First-principles data

Crystal & Space group & Case & Functional & Volume [Å³/atom] & measured \\
\hline
HfCl4 & P2/c, #13 & under uniaxial strain of -1% in the [001] direction & PET-OMAD-S+D3(BJ) (machine-learned potential) & 25 & unstrained HfCl4 (P2/c): volume = 27.35 Å³/atom (diffraction) \\
RuCoSi4 & P4/mmm & at 8 GPa & DFT-r2SCAN & 13 & - \\